Calculated properties

crystal	space group	system	method	remark	result	experiment
ScCr$_4$C$_4$	I4/m, No. 87	under 2 GPa	r2SCAN	-	density of states within about 0.2 eV of the Fermi level 0.740 states/eV per atom	-
RbTlRuF$_6$	F-43m, No. 216	lattice fixed to that of KTlRuF$_6$	SOGGA11	doubtful: the average over energy may be far from the value at the Fermi level itself, and can even change the other way	density of states within about 0.2 eV of the Fermi level 0.899 states/eV per atom	-
MoPt$_5$	P-62m, No. 189	-	LDA	-	density of states within about 0.2 eV of the Fermi level 1.201 states/eV per atom	-
IrNi7	Fm-3m	-	r2SCAN	-	density of states within about 0.2 eV of the Fermi level 1.249 states/eV per atom; spin polarisation near the Fermi level -69.30 %; largest spin moment on one atom 0.885 μB	-
Y$_2$NiZn	P2$_1$/m, No. 11	under uniaxial strain of -1.6% in the [001] direction	r2SCAN	-	density of states within about 0.2 eV of the Fermi level 0.808 states/eV per atom; energy relative to the unstrained cell 0.495 meV/atom; uniaxial stress, positive in tension -0.493 GPa	-
TiMn5Ge2	P-4m2	at 12 GPa	PBEsol	-	density of states within about 0.2 eV of the Fermi level 1.052 states/eV per atom; spin polarisation near the Fermi level 13.17 %; largest spin moment on one atom 0.386 μB	-
TaRu8	I4/mmm	+0.5% uniaxial strain along [001]	r2SCAN	-	density of states within about 0.2 eV of the Fermi level 1.087 states/eV per atom; energy relative to the unstrained cell 0.313 meV/atom; uniaxial stress, positive in tension 1.528 GPa	-
CsNaMgPb	Ama2	+1.5% uniaxial strain along [001]	r2SCAN	doubtful: the average over energy may be far from the value at the Fermi level itself, and can even change the other way	density of states within about 0.2 eV of the Fermi level 0.310 states/eV per atom	-
Ru$_7$Co	Fm-3m, No. 225	-1.6% equibiaxial strain in (001)	optB88-vdW	-	density of states within about 0.2 eV of the Fermi level 1.038 states/eV per atom	-
Fe3Sn	P63/mmc	+1% biaxial strain in the (10-10) plane	BLYP	-	density of states within about 0.2 eV of the Fermi level 0.642 states/eV per atom; spin polarisation near the Fermi level -10.58 %; largest spin moment on one atom 2.209 μB	unstrained Fe3Sn (P63/mmc): ordered moment = 2.2 μB (for Fe, saturation magnetisation)
Ba$_4$Pt	Pm-3m, No. 221	-0.75% equibiaxial strain in (001)	HISS	-	density of states within about 0.2 eV of the Fermi level 0.750 states/eV per atom; energy relative to the unstrained cell 0.699 meV/atom; mean in-plane stress, positive in tension -0.257 GPa	-
Ta$_4$Ni	I4/m, No. 87	-	PBEsol	-	density of states within about 0.2 eV of the Fermi level 1.067 states/eV per atom	-
MnFe3Pt3Ni	Pmm2	-	v2-sregTM	-	density of states within about 0.2 eV of the Fermi level 0.619 states/eV per atom; spin polarisation near the Fermi level -34.15 %; largest spin moment on one atom 3.480 μB	-
SrLa$_2$Cu$_3$Ag$_3$	P-62m, No. 189	under uniaxial strain of +0.8% in the [11-20] direction	TASK	-	density of states within about 0.2 eV of the Fermi level 0.568 states/eV per atom	-
Sr$_2$ZrAu$_3$Sb$_4$	P-4m2, No. 115	lattice fixed to that of Sr$_2$ZrPd$_3$Sb$_4$	r2SCAN	-	density of states within about 0.2 eV of the Fermi level 0.458 states/eV per atom; shear modulus (Hill average) 15.43 GPa; Young's modulus (Hill average) 43.94 GPa; elastic constant C11 102.4 GPa; elastic constant C12 86.90 GPa; elastic constant C13 92.04 GPa	-
UGeSe	I4/mmm, No. 139	-	mBEEF	-	density of states within about 0.2 eV of the Fermi level 1.598 states/eV per atom; spin polarisation near the Fermi level 87.11 %; largest spin moment on one atom 2.125 μB	ordered moment = 0.3 μB (UGeTe type, for U)
MnCoPd$_2$Ni$_2$	P2/m, No. 10	under uniaxial strain of +0.75% in the [010] direction	PBEsol	-	density of states within about 0.2 eV of the Fermi level 1.122 states/eV per atom; spin polarisation near the Fermi level -25.65 %; largest spin moment on one atom 3.236 μB; energy relative to the unstrained cell 0.416 meV/atom; uniaxial stress, positive in tension 1.339 GPa	-
W$_4$Al$_3$	I4/mmm, No. 139	lattice fixed to that of V$_4$Al$_3$	PBEsol	-	density of states within about 0.2 eV of the Fermi level 0.607 states/eV per atom	-
TiNi$_2$Pt	P4/mmm, No. 123	+1.5% equibiaxial strain in (001)	rSCAN	doubtful: the average over energy may be far from the value at the Fermi level itself, and can even change the other way	density of states within about 0.2 eV of the Fermi level 0.419 states/eV per atom	-
WAu$_4$	R-3m, No. 166	-	AM05	-	density of states within about 0.2 eV of the Fermi level 0.516 states/eV per atom	-
W$_2$CoPt$_2$Si$_4$	P3m1, No. 156	-	r2SCAN	-	density of states within about 0.2 eV of the Fermi level 0.489 states/eV per atom	-
YNi$_2$O$_6$	P-31m, No. 162	-	LDA	-	density of states within about 0.2 eV of the Fermi level 0.888 states/eV per atom; largest spin moment on one atom 0.000 μB	-
SrPdCu$_4$	P-6m2, No. 187	+1.5% equibiaxial strain in (0001)	r2SCAN	doubtful: the k-mesh, or the interpolation on it, may be too coarse	density of states within about 0.2 eV of the Fermi level 0.290 states/eV per atom	-
Ta$_2$Co$_2$Al	P4/mbm, No. 127	-	LDA	-	density of states within about 0.2 eV of the Fermi level 0.624 states/eV per atom	-